Calculated properties

Formula & Space group & Case & Method & Remark & Result & experiment \\
\hline
trigonal AgPd$_6$AuSn$_4$ & P$\bar{3}$m1 & P = 3 GPa & DFT-LDA & doubtful & DOS near E$_F$ (about ±0.4 eV) 0.371 states/eV per atom & - \\
orthorhombic ordered Ga$_{0.5}$Al$_{0.5}$N & Pmn2$_1$ & P = 2 GPa & TPSS & - & mean atomic volume 11.0 Å³ per atom & - \\
orthorhombic Zr$_3$NbN$_4$ & Imma & - & DFT (PBE) & - & calculated energy gap 0.00 eV & - \\
rhombohedral cadmium chloride & R$\bar{3}$m & uniaxial strain ε = -1% along [11$\bar{2}$0] & PBE+D3(BJ) & without LO-TO splitting & highest-frequency Γ mode without LO–TO splitting 225 cm^-1 & - \\
AuIn2 & Fm-3m & - & DFT (PBEsol) & - & unit-cell edge length a 6.535 Å; density 10.15 g/cm^3; ⟨d$_{NN}$⟩ 2.830 Å & a = 6.502 Å (fluorite), density = 10.3 g/cm³ \\
monoclinic molybdenum mononitride & C2/m & - & r2SCAN+D3(BJ) & - & mean atomic volume 11.5 Å³ per atom & MoN (P63mc): volume = 10.01 Å³/atom (diffraction) \\
orthorhombic CoPtF$_4$ & Cmmm & - & LAK & doubtful: the run may have ended in a false, metastable or unconverged electronic or spin state & total magnetic moment per atom 0.52 Bohr magnetons per atom & - \\
ferroelectric lithium niobate & R3c & uniaxial strain ε = -3% along [11$\bar{2}$0] & DFT (PBEsol) & - & hole effective mass (harmonic mean over directions) 1.797 m_0; strain-induced change in total energy 5.244 meV atom⁻¹; uniaxial stress (+ tensile, − compressive) -5.202 GPa & - \\
orthorhombic Ni$_2$W$_3$ & Immm & - & PET-OMat-S (machine-learned potential) & - & formation energy per atom 0.15 eV atom⁻¹ & - \\
tetragonal La$_2$RuAlO$_6$ & P4/mmm & - & r2SCAN meta-GGA & - & D(E$_F$) 0.156 states/eV per atom; spin polarisation in the vicinity of the Fermi level -99.10 %; maximum spin magnetic moment on a single atom 0.578 Bohr magnetons & - \\
TaGe2 & P6222 & - & DFT (PBEsol) & - & DOS near E$_F$ (about ±0.2 eV) 0.384 states/eV per atom & - \\
orthorhombic LaPb$_2$NbO$_6$ & Pmm2 & - & DFT (PBE) & - & CBM effective mass 0.41 m_0 & - \\
hexagonal La2O3 & P-3m1 & +1% uniaxial strain along [1-100] & DFT (PBE) & - & unit-cell edge length a 3.963 Å; c 6.178 Å; density 6.492 g/cm^3; ⟨d$_{NN}$⟩ 2.443 Å; d$_{min}$(O–first shell) 2.373 Å; largest O–ligand distance in the first coordination shell 2.790 Å & unstrained La2O3 (P-3m1): density = 6.51 g/cm³ (approximate); unstrained La2O3 (hexagonal, P-3m1): a = 3.937, c = 6.13 Å \\
hexagonal WPBr & P$\bar{6}$m2 & - & rev-vdW-DF2 & - & mean atomic volume 18.4 Å³ per atom & - \\
trigonal GeGa$_2$Sb$_2$Te$_7$ & P$\bar{3}$m1 & - & MS2 & doubtful: it includes the strain energy of another functional's geometry & formation energy per atom -0.13 eV atom⁻¹ & - \\
tetragonal ordered Hf$_{0.5}$Zr$_{0.5}$Si & P4/mmm & - & DFT (PBE) & - & second-order elastic constant C$_{13}$ 37.67 GPa; second-order elastic constant C$_{33}$ 276.9 GPa; second-order elastic constant C$_{44}$ 21.18 GPa; Poisson's ratio (Voigt–Reuss–Hill average) 0.327; longitudinal sound velocity v$_l$ (polycrystalline) 5.067 km/s; aggregate shear-wave velocity V$_S$ 2.572 km/s & - \\